Formula & Space group & Case & Theory & Remark & Result & experiment \\
\hline
H2O adsorbed on amorphous HfO2 with 6.7 OH per nm² & - & coverage 0.84 per nm², intact & r²SCAN+rVV10 & one small patch, and a learned potential made the glass & total Bader charge summed over the adsorbate atoms, net of nuclear charge 0.01 e; change in vacuum level on adsorption -0.30 eV & - \\
O-vacancy defect near the interface of an amorphous HfO2 film on amorphous In3GaZn2O8 & - & at a depth of 3.4 Å in amorphous HfO2 from interface 1, 3-fold coordinated by Hf & TASK & one site in one model; one charge is only metastable; the defect moves or rebonds away from this site; not converged with the cell's size; a lower structure may be missing; the same calculation in HSE06 missed its lab check & E(+2/+1) − E_V, with E_V of amorphous In3GaZn2O8 3.15 eV; E(+2/0) − E_V, with E_V of amorphous In3GaZn2O8 2.94 eV & - \\
O vacancy holding two H in amorphous In-Ga-Zn oxide (In:Ga:Zn = 3:2:1) & - & site mean & HSE06 + transition-state theory with r²SCAN prefactors & a learned potential made the glass; not checked against measurements; in r2SCAN it would probably ionise first at some sites & log₁₀(k/s⁻¹), 2 M–H → M–H + hydroxyl via the lowest barrier, charge state 0, 100 °C -3.6; log₁₀(k/s⁻¹), 2 M–H → M–H + hydroxyl via the lowest barrier, charge state 0, 250 °C 1.1; log₁₀(k/s⁻¹), 2 M–H → M–H + hydroxyl via the lowest barrier, charge state 0, 400 °C 3.8 & - \\
second intermediate in the aqueous cleavage of the Si-O bond of Si(OSiH3)(OH)F-OSiH3 (a cluster model of SiO2) by water & - & 3 further explicit waters, in pure water, associative path; at this point: adduct & B3LYP-D4/C-PCM & - & Si–O(leaving group) distance 1.851 Å & - \\
bond cleavage in adsorbed SiClN(C(CH3)(NCH(CH3)2))(CH(CH3)2) yielding the adsorbates iPr-amd and SiCl on silicon-terminated NiSi2(111) & - & iPr-amd: N,N'-diisopropylacetamidinate & harmonic transition-state theory on optB88-vdW//rev-vdW-DF2 & the same calculation in rev-vdW-DF2 missed its lab check on barriers; the barrier may be too low, as DFT didn't follow the whole path & base-10 logarithm of the forward reaction rate constant in s⁻¹ at 200 °C 6.5; base-10 logarithm of the forward reaction rate constant in s⁻¹ at 300 °C 7.6; base-10 logarithm of the forward reaction rate constant in s⁻¹ at 400 °C 8.5; log10 of the backward rate constant in site⁻¹ s⁻¹ at 300 °C and unit coverages 6.8 & - \\
gaseous SiPhCl2 & - & name: dichloro(phenyl)silicon & B2GP-PLYP-D3(BJ)//ωB97X-D3(BJ) & not checked against measurements & first vertical ionization energy 7.86 eV; adiabatic ionisation potential (AIP) 6.73 eV; EA_vert 1.46 eV; adiabatic EA 2.30 eV; vertical detachment energy of the anion 3.14 eV & - \\
otherwise H-terminated Si(001)-(2×1) with rebonded SB steps & - & reaction NH3(g) → NH2* + H* (dissociative adsorption) at the two atoms of the upper terrace's last dimer (bare Si and bare Si), A = 4.73 nm² per surface cell & rev-vdW-DF2//r²SCAN+rVV10 & r2SCAN+rVV10 missed its lab check on barriers & E_a (relative to the adsorbed state) 0.70 eV; E_TS relative to separated reactants -0.45 eV; backward reaction barrier 1.67 eV & - \\
beta-silicon nitride & - & P_Si-C_Si pair, charge +1, atom: C with 3 N at 1.38 to 1.41 Å, part of the defect & HSE06 ΔSCF on r²SCAN geometries & such values missed their lab check & C 1s core-level shift with respect to C_Si in the 0 charge state 0.18 eV & - \\
Rh & Fm-3m & interstitial Cl at the 1/2⟨110⟩ edge dislocation, Burgers vector 1/2⟨110⟩, line along ⟨112⟩, glide plane (111), one defect per 9.3 Å of line & DFT (PBEsol) & - & nearest-neighbor distance of Cl in the bulk 2.13 Å; q_Löwdin(Cl), bulk 0.60 e & - \\
*CHC → *C2 + *H on Ru(0001) predosed with nitrogen to 5.9 atoms nm⁻² & - & in-plane cell area 1.02 nm² & RPBE//rev-vdW-DF2 & not checked against measurements; the layer rearranges into a higher form than its reference, and a lower one may exist & ΔE_r (each adsorbed species calculated separately) 0.72 eV & - \\
the reaction Al(Cp)* → Al* + (Cp)* on Al-terminated γ-TiAl(110) & - & - & rev-vdW-DF2 & this method puts whole depositions too far uphill & ΔE_r (each adsorbed species calculated separately) 0.85 eV & - \\
surface-bound CO on the (111) facet of molybdenum & - & in-plane cell area 1.2 nm² & RPBE//rev-vdW-DF2 & - & mean energy of adsorption per adsorbed species at 14.1 nm⁻² (more negative = stronger binding, zero = unbound) -0.90 eV & - \\
gas-phase ion-pair formation e⁻ + W(tBu)F5 → W(tBu)F4⁺ + F⁻ + e⁻ & - & - & B2GP-PLYP-D3(BJ)//ωB97X-D3(BJ) & not checked against measurements & 0 K thermochemical limit for the reaction 8.68 eV & - \\
t-HfO2 (space group P42/nmc) co-doped with 3.12% Gd and 3.12% Sc on cation sites plus 1.56% compensating V_O per O site & - & zero external stress, random alloy modelled by one Hf30GdScO63 SQS & r²SCAN+rVV10 & the tetragonal cell is distorted, and is tetragonal only on average & Born effective charge Z* of Gd (average) 4.01 e; Born effective charge Z* of Hf (average) 5.21 e; Born effective charge Z* of Sc (average) 3.84 e; Born effective charge Z* of O (average) -2.61 e & - \\
Co1 Ga3 & No. 136 & r²SCAN geometry & r²SCAN + SOC + Boltzmann transport with a constant mean free path & the same calculation in r2SCAN missed its lab check; the mean Hall coefficient's sign depends on the scattering that is assumed & ordinary low-field Hall coefficient R_H for B ∥ a at 295 K (negative for electrons) 6.82 ×10⁻¹⁰ m³/C; low-field ordinary Hall coeff. (295 K, B ∥ c, n-type negative) -12.8 ×10⁻¹⁰ m³/C; ordinary R_H at 295 K (low-field limit, directional average, negative if electron-like) 0.289 ×10⁻¹⁰ m³/C & - \\
amorphous InGaZnO4 (cooled at 270 K/ps) & - & O atom (bonded to 2 Ga and 1 Zn at 1.82 to 1.99 Å), defect-free, quenched sample 4 & r²SCAN with semicore states & such values missed their lab check; a learned potential made the glass & NQCC C_Q for ¹⁷O 5.50 MHz & - \\
zinc blende ZnO & - & no applied stress or strain & DFT-LDA & - & a-axis length 4.491 Å & - \\
the gas-phase dissociative ionization e⁻ + La(tBu)Cl2 → LaCl2 + tBu⁺ + 2 e⁻ & - & - & PBE0-D3(BJ)//ωB97X-D3(BJ) & not checked against measurements & 0 K thermochemical limit for the reaction 9.14 eV & - \\
α-quartz SiO2(0001) with 9.7 geminal silanols per nm² & - & etch step (*O)2Si(OH)2 + HI(g) → (*O)2SiI(OH) + H2O(g) (HI replacing OH), 1.44 nm² cell & ωB97M-V//r²SCAN+rVV10 with a CCSD(T) cluster correction & r2SCAN+rVV10 missed its lab check on barriers; a higher saddle may lie on the way; the saddle covers only a later part of the step & activation energy E_a, referenced to the adsorbed state 1.32 eV; transition state energy with respect to the separated reactants 1.08 eV; largest cumulative energy rise from any state to a later one on the reaction and desorption pathway 1.32 eV & - \\
B-tantala & - & Li_i & r²SCAN with HSE06 band edges & a lower state may be missing & q_max (stable charge states) 1 e; lowest thermodynamically stable charge state 0.00 e & - \\
AlHBr2 adsorbed on W(110) & - & - & detailed balance with unit sticking on rev-vdW-DF2 & this method missed its lab check on binding energies; some starts fell apart, so it may be short-lived & log10(k_d/s⁻¹) for desorption at 200 °C -14.0; log10(k_d/s⁻¹) for desorption at 300 °C -8.6; log10(k_d/s⁻¹) for desorption at 400 °C -4.9 & - \\
N on O's site in amorphous In-Ga oxide (In:Ga = 1:1) & - & - & HISS & a learned potential made the glass; not checked against measurements, and a related check on crystals missed; a single hole may be bound too weakly & site-to-site standard deviation of the +1/0 thermodynamic transition level 0.64 eV; site-to-site standard deviation of the 0/-1 thermodynamic transition level 0.38 eV; standard deviation across defect sites of the +1/0 thermodynamic transition level measured from the valence band edge 0.67 eV; standard deviation across defect sites of the 0/-1 thermodynamic transition level measured from the valence band edge 0.37 eV & - \\
gas-phase dissociative ionization e⁻ + Hmmp → CH3OCHC(CH3)2OH⁺ + H + 2 e⁻ & - & parent molecule: 1-methoxy-2-methyl-2-propanol & CCSD(T)//ωB97X-D3(BJ) & - & 0 K thermochemical limit for the reaction 10.43 eV & - \\
the gas-phase dissociative ionization e⁻ + CCl2Br → CClBr + Cl⁺ + 2 e⁻ & - & - & B2GP-PLYP-D3(BJ)//ωB97X-D3(BJ) & not checked against measurements & 0 K thermochemical limit for the reaction 15.82 eV & - \\
zinc-blende GaAs & F-43m & vacancy of Ga, charge -3, atom: As with 3 Ga at 2.42 Å, 2.2 Å from the defect & HSE06 ΔSCF on r²SCAN geometries & such values missed their lab check; one k-point can split like atoms by about 0.3 eV & E_B(As 3d) − E_B(As 3d, perfect crystal) -1.34 eV & - \\
single-atom Zn on a free-standing graphene monolayer with a C divacancy & - & - & HSE06+rVV10 on r²SCAN+rVV10 geometries & not checked against measurements; a trap on the path costs more to leave & ΔE‡ for passage through the sheet, relative to the landing site 0.48 eV & - \\
tetragonal dimolybdenum nitride & - & - & rev-vdW-DF2 & has imaginary modes & cell volume per atom 12.0 Å³/atom & volume = 11.76 Å³/atom (diffraction) \\
Al2 Ca1 Zn2 & No. 139 & r²SCAN geometry & r²SCAN + Boltzmann transport with a constant mean free path & not checked against measurements & relative resistivity change in a transverse magnetic field (orbital effect, averaged over three axes, B times mean free path of 100 T nm) 1.2 %; relative resistivity change in a transverse magnetic field (orbital effect, averaged over three axes, B times mean free path of 1000 T nm) 33 %; longitudinal orbital MR ratio [ρ(B) − ρ(0)]/ρ(0) at Bℓ = 100 T nm, three-axis mean 0.64 %; longitudinal orbital MR ratio [ρ(B) − ρ(0)]/ρ(0) at Bℓ = 1000 T nm, three-axis mean 12 % & - \\
diamond-cubic germanium & - & H_i, total magnetic moment 1 μB for q = 0 and 0 μB for q = -1, metastable configuration at q = 0 & DD-r²SCAN & one charge is never the lowest (negative U); from an extrapolated curve; such barriers missed their lab check, and real ones can be far lower & classical electron capture barrier at charge 0 from the configuration coordinate diagram 0.51 eV; Marcus barrier for electron capture in charge state 0 0.66 eV; classical hole trapping barrier from configuration-coordinate potential energy curves, defect charge -1 before capture 0.00 eV; Marcus barrier height for hole trapping at the defect with charge -1 0.00 eV & - \\
gas-phase silylation reaction ScBr3 + SiH2Cl2 → Sc(SiHCl2)Br2 + HBr & - & - & r²SCAN-D4//ωB97X-D3(BJ) & not checked against measurements & ΔH_rxn at 298 K 154.2 kJ mol⁻¹ & - \\
H3PO4(aq) & - & singlet, protonated at phosphoryl O ×3; ligand, in any protonation state: phosphate & B3LYP-D4/C-PCM with 12 explicit outer waters & - & average number of solute–outer water hydrogen bonds with the solute as donor 3; average number of solute–outer water hydrogen bonds with the solute as acceptor 4 & - \\
clean (100)-oriented TiN surface & - & tetrakis(dimethylamido)zirconium adsorbed on a full inhibitor layer of bis(dimethylamino)dimethylsilane (bound by SiMe2(NMe2)2 → SiC4H12N* + C2H6N*; 1.1 per nm²), less one molecule per cell,, A = 1.78 nm² per cell & transition-state theory on rev-vdW-DF2//r²SCAN+rVV10 & not checked against measurements; its electronic state is in doubt; with estimated vibrations & Arrhenius desorption activation energy of the intact molecule at 250 °C 2.74 eV; log10 of the first-order rate constant for molecular desorption in s⁻¹ at 150 °C -8.0; log10 of the first-order rate constant for molecular desorption in s⁻¹ at 250 °C -1.8; log10 of the first-order rate constant for molecular desorption in s⁻¹ at 350 °C 2.4 & - \\